Calculated properties

When ScAuGe (P63mc) (-4.5% biaxial strain parallel to (0001)) is calculated with r2SCAN (remark: doubtful), the D(E) averaged from about 0.2 eV below to about 0.2 eV above E_F is 0.203 states/eV per atom.
We ran PBEsol on α-Ta2C (P-3m1) (-1.2% biaxial strain in the (0001) plane) and found that its D(E) averaged from about 0.2 eV below to about 0.2 eV above E_F is 0.229 states/eV per atom, its direction-averaged ω_p is 3.613 eV, its intraband plasma frequency ω_p (E ∥ ab) is 3.543 eV, its Drude plasma frequency for light polarized along c is 3.750 eV, its ρ × λ (directional average) is 22.92 10⁻¹⁶ Ω m² and its in-plane ρλ product is 23.64 10⁻¹⁶ Ω m².
We ran LDA on MgAg2In (Fm-3m) and found that its D(E) averaged from about 0.2 eV below to about 0.2 eV above E_F is 0.197 states/eV per atom and its average electron speed at the Fermi level is 14.52 10⁵ m/s.
When B2 CoAl (Pm-3m) (+1% uniaxial strain along [001]) is calculated with LDA, the D(E) averaged from about 0.2 eV below to about 0.2 eV above E_F is 0.420 states/eV per atom.
We ran PBEsol on In (I4/mmm) (+1.5% biaxial strain in the (001) plane) and found that its D(E) averaged from about 0.2 eV below to about 0.2 eV above E_F is 0.456 states/eV per atom, its average electron speed at the Fermi level is 14.94 10⁵ m/s, its direction-averaged ω_p is 10.55 eV, its intraband plasma frequency ω_p (E ∥ ab) is 10.67 eV, its Drude plasma frequency for light polarized along c is 10.29 eV and its ρ × λ (directional average) is 7.121 10⁻¹⁶ Ω m². In the lab, unstrained In (I4/mmm) shows a plasma energy of 10.9 eV (unrestricted Drude plus two-Lorentz fit).
When AlWCN (P3m1) is calculated with LAK, the D(E) averaged from about 0.2 eV below to about 0.2 eV above E_F is 0.232 states/eV per atom and the average electron speed at the Fermi level is 4.102 10⁵ m/s.
When CsCl-type TaMo is calculated with PBEsol, the D(E) averaged from about 0.2 eV below to about 0.2 eV above E_F is 0.583 states/eV per atom, the G_Hill is 90.65 GPa, the VRH Young's modulus is 242.5 GPa, the C11 is 414.2 GPa, the C12 is 166.0 GPa and the C44 is 73.32 GPa.
We ran PBE on Cu2PdH2 (I4/mmm) (same cell size and shape as Li2PdH2) and found that its D(E) averaged from about 0.2 eV below to about 0.2 eV above E_F is 0.224 states/eV per atom.
When cubic TaC (+0.8% biaxial strain parallel to (001)) is calculated with PBEsol, the D(E) averaged from about 0.2 eV below to about 0.2 eV above E_F is 0.318 states/eV per atom, the average electron speed at the Fermi level is 9.512 10⁵ m/s, the direction-averaged ω_p is 8.235 eV, the intraband plasma frequency ω_p (E ∥ ab) is 8.233 eV, the Drude plasma frequency for light polarized along c is 8.238 eV and the ρ × λ (directional average) is 6.977 10⁻¹⁶ Ω m². Experimentally, unstrained TaC (Fm-3m) has a plasma energy of 7.9 eV (fit to optical phase data).
We ran PW91 on NbCo2Al (P4/mmm) and found that its D(E) averaged from about 0.2 eV below to about 0.2 eV above E_F is 0.713 states/eV per atom and its average electron speed at the Fermi level is 3.891 10⁵ m/s.
When PtGe (P63mc) is calculated with PBEsol (remark: doubtful), the D(E) averaged from about 0.2 eV below to about 0.2 eV above E_F is 0.357 states/eV per atom and the average electron speed at the Fermi level is 3.605 10⁵ m/s.
When NiAs-type SnCu (P63/mmc) (at 6 GPa) is calculated with PBEsol+SOC, the D(E) averaged from about 0.2 eV below to about 0.2 eV above E_F is 0.290 states/eV per atom and the average electron speed at the Fermi level is 11.38 10⁵ m/s.